First-principles data

1. Pb2(VO)3(SeO3)5 in Pnma, No. 62: PBE+U (remark: in its own antiferromagnetic order) magnetization M 0.00 Bohr magnetons per atom
2. Nb3Ir in Pm-3n: PBEsol magnetization M 0.00 Bohr magnetons per atom
3. FeI2 in P-3m1, No. 164: optB88-vdW (remark: in its own antiferromagnetic order) magnetization M 0.00 Bohr magnetons per atom
4. cubic antiperovskite MgNi3C: vdW-DF-cx magnetization M 0.00 Bohr magnetons per atom
5. TaV2 Laves phase in Fd-3m, No. 227: BLYP magnetization M 0.00 Bohr magnetons per atom
6. EuZn2P2 in P-3m1, No. 164: optB88-vdW magnetization M 1.40 Bohr magnetons per atom; vs measured: saturation moment per atom 1.36 μB (trigonal CaAl2Si2-type, single crystal, 2 K, SQUID magnetisation isotherm)
7. Bi2MnTe4 in R-3m, No. 166: HSE06+D3 (remark: D3 may have made this false; in its own antiferromagnetic order) magnetization M 0.00 Bohr magnetons per atom
8. Ni2MnIn in Fm-3m, No. 225: r2SCAN0 magnetization M 1.50 Bohr magnetons per atom; vs measured: saturation moment per atom 1.11 μB (L21, spontaneous magnetisation at 4.2 or 5 K)
9. Cu2MnAl Heusler alloy in Fm-3m: HSE06+D3 magnetization M 1.01 Bohr magnetons per atom; vs measured: saturation moment per atom 1.02 μB (0 K)
10. CsMnBr3 in P63/mmc: B3LYP (remark: in its own antiferromagnetic order) magnetization M 0.00 Bohr magnetons per atom
11. L12 FePd3: MS2 magnetization M 1.12 Bohr magnetons per atom; vs measured: saturation moment per atom 1.09 μB (experimental moment per formula unit)
12. filled skutterudite CeFe4P12: RPBE magnetization M 0.00 Bohr magnetons per atom
13. orthorhombic TbMnO3: AM05 (remark: in its own antiferromagnetic order; 4f moments left out) magnetization M 0.00 Bohr magnetons per atom
14. CeIn3 in Pm-3m, No. 221: LDA (remark: in its own antiferromagnetic order) magnetization M 0.00 Bohr magnetons per atom
15. A15 Ti3Ir: rev-vdW-DF2 magnetization M 0.00 Bohr magnetons per atom
16. HoRh in Pm-3m: BLYP (remark: 4f moments left out) magnetization M 0.00 Bohr magnetons per atom
17. rock-salt EuSe in Fm-3m: LAK magnetization M 3.50 Bohr magnetons per atom; vs measured: saturation moment per atom 3.35 μB (powder, saturation magnetization extrapolated to 0 K)
18. CeRh3 in Pm-3m, No. 221: r2SCAN magnetization M 0.00 Bohr magnetons per atom
19. pyrite CoS2: revPBE+D3 magnetization M 0.32 Bohr magnetons per atom; vs measured: saturation moment per atom 0.3 μB (pyrite)
20. alpha-Co in P6_3/mmc, No. 194: revPBE magnetization M 1.64 Bohr magnetons per atom; vs measured: saturation moment per atom 1.7 μB (0 K)
21. α′-NaV2O5: r2SCANh (remark: in its own antiferromagnetic order) magnetization M 0.00 Bohr magnetons per atom
22. CrOCl in Pmmn, No. 59: r2SCAN magnetization M 1.00 Bohr magnetons per atom
23. C14 Laves phase HfMn2: HSE06 (remark: in its own antiferromagnetic order) magnetization M 0.00 Bohr magnetons per atom
24. CoPt3 in Pm-3m: AM05 magnetization M 0.70 Bohr magnetons per atom; vs measured: saturation moment per atom 0.7 μB
25. A15 Nb3Ge in Pm-3n, No. 223: PBEsol magnetization M 0.00 Bohr magnetons per atom
26. Heusler Pd2TiSn in Fm-3m: vdW-DF3-opt2 magnetization M 0.00 Bohr magnetons per atom
27. C15 ZrV2 in Fd-3m: BEEF-vdW magnetization M 0.00 Bohr magnetons per atom
28. NbMn2 Laves phase: MS2 magnetization M 0.10 Bohr magnetons per atom
29. Y2Fe14B in P42/mnm: HSEsol magnetization M 2.11 Bohr magnetons per atom; vs measured: saturation moment per atom 1.79 μB
30. delafossite CuFeO2 in R-3m: r2SCAN+U (remark: in its own antiferromagnetic order) magnetization M 0.00 Bohr magnetons per atom; vs measured: saturation moment per atom 1.25 μB (delafossite, rhombohedral, powder, in a saturating field, 8 K, pulsed-field magnetization)
31. MAX-phase V2GeC: rVV10 magnetization M 0.00 Bohr magnetons per atom
32. rocksalt SmTe in Fm-3m, No. 225, 4f in valence: revPBE magnetization M 3.00 Bohr magnetons per atom